Calculated properties

We ran r2SCAN on perovskite RbCaH₃ and found that its computed smallest valence-to-conduction band gap at the same k-point is 3.770 eV. When cubic CuSn₂ (Fm3̄m) is calculated with vdW-DF2, the formation energy from the elements is 0.12 eV atom⁻¹. We ran r²SCAN+D3(BJ)-ATM on orthorhombic Rb₃NaLiI₅ (Imm2) and found that its formation energy from the elements is -1.77 eV atom⁻¹. We ran r2SCAN on BaZn2AlSn (I4mm) and found that its D(E) averaged from about 0.2 eV below to about 0.2 eV above E_F is 0.330 states/eV per atom, its polarization-averaged intraband plasma energy is 4.510 eV, its intraband plasma frequency ω_p (E ∥ ab) is 4.672 eV, its c-axis unscreened plasma energy is 4.168 eV, its product of resistivity and electron mean free path, averaged over directions is 18.86 10⁻¹⁶ Ω m² and its in-plane ρ_0 × λ (⊥ c) is 18.54 10⁻¹⁶ Ω m². When monoclinic NaZnSO₄F (C2/c) is calculated with SevenNet-l3i5 (machine-learned potential), the lowest optical-branch frequency at the BZ center (negative for an imaginary mode) is 23.53 cm^-1. We ran sX-LDA on cubic BaFeO₃ (Pm3̄m) (at 3 gigapascals) and found that its computed energy gap is 0.00 eV. When orthorhombic Mg₃Hf₃Cu₃Zn₂In (Imm2) is calculated with r2SCAN, the D(E) averaged from about 0.4 eV below to about 0.4 eV above E_F is 0.343 states/eV per atom and the mixing enthalpy with respect to F4̄3m MgHfCuZn and F4̄3m MgHfCuIn is -1.142 meV per atom. When rhombohedral CsScSe₂ (R3̄m) is calculated with PBEsol, the ε(0) is 15.9. We ran HSE06 on monoclinic Na₂AcLuS₄ (P2/m) and found that its computed energy gap is 3.41 eV. We ran r²SCAN+rVV10+SOC on trigonal Na₃In₂GaO₆ (P3̄1m) (under uniaxial strain of +1% in the [0001] direction) and found that its ΔE vs. the undeformed cell is 0.833 meV per atom and its uniaxial normal stress (compression negative) is 2.241 GPa. When kesterite-type Cu₂ZnSnSe₄ ((001) in-plane biaxial strain of +2%, no out-of-plane cell relaxation) is calculated with PBEsol, the ΔE vs. the undeformed cell is 7.696 meV per atom and the average in-plane normal stress (+ tensile, − compressive) is 2.604 GPa. We ran HSE06 on monoclinic Cu₂Au₂Ag (C2/c) and found that its computed energy gap is 0.00 eV. We ran HSE06 on B1 ZnSe and found that its computed energy gap is 0.00 eV. Experimentally, ZnSe (F-43m) has a band gap of 2.58 eV (298 K, direct). When monoclinic Mg₃CdHg₂Te₆ (C2/m) is calculated with PBEsol (remark: doubtful), the ε(0) is 11.4. We ran rev-vdW-DF2 on 2H-SnS₂ (P3̄m1) (remark: doubtful: two programs disagree under rev-vdW-DF2) and found that its κ_L,c(300 K) is 2.291 W m⁻¹ K⁻¹. Measurements on SnS2 (P-3m1) find a thermal conductivity of 3.45 W/(m K) (nanostructure, 16 nm, in the basal plane, 295 K, microfabricated thermoelectric measurement platform). We ran HSEsol on BaZn2Ni (R3m) and found that its V/N is 22.2 Å^3/atom. We ran MACE-MPA-0 (machine-learned potential) on cubic Cu₇Sn (Fm3̄m) and found that its modulus of rigidity (Hill average) is 41.54 GPa, its VRH Young's modulus is 112.0 GPa, its elastic constant C11 is 149.0 GPa, its elastic constant C12 is 109.3 GPa, its elastic constant C44 is 67.77 GPa and its Poisson's ratio (Hill) is 0.348. We ran OFR2 on LaNiZn4 (P-6m2) and found that its D(E) averaged from about 0.2 eV below to about 0.2 eV above E_F is 0.587 states/eV per atom. When rhombohedral GeAs₂Te₄ (R3̄m) ((0001) in-plane biaxial strain of +2.4%, no out-of-plane cell relaxation) is calculated with r²SCAN+rVV10+SOC, the computed energy gap is 0.21 eV. We ran r²SCAN+D3(BJ) on rhombohedral InS (R3̄m) and found that its V/N is 26.5 Å^3/atom. When InS (Pnnm) is measured, the volume is 23.29 Å³/atom (diffraction). When orthorhombic NbTaCr (Imma) is calculated with MACE-MPA-0 (machine-learned potential), the modulus of rigidity (Hill average) is 61.17 GPa, the VRH Young's modulus is 166.7 GPa, the Poisson's ratio (Hill) is 0.362, the polycrystalline longitudinal elastic wave velocity v_l is 5.069 km/s, the polycrystalline transverse sound velocity is 2.354 km/s and the elastic-constant Debye temperature T_D is 311.1 K. When cubic CdNbCu₄ (F4̄3m) is calculated with HSE06 (remark: without LO-TO splitting), the highest-frequency Γ mode without LO–TO splitting is 322 cm^-1. We ran SevenNet-0+D3(BJ) (machine-learned potential) on triclinic AlGa₃PAs₂Sb (P1) and found that its bulk modulus is 66 GPa. We ran PET-OMat-S (machine-learned potential) on cubic BaCaZnSn (F4̄3m) and found that its lowest optical-branch frequency at the BZ center (negative for an imaginary mode) is 59.53 cm^-1.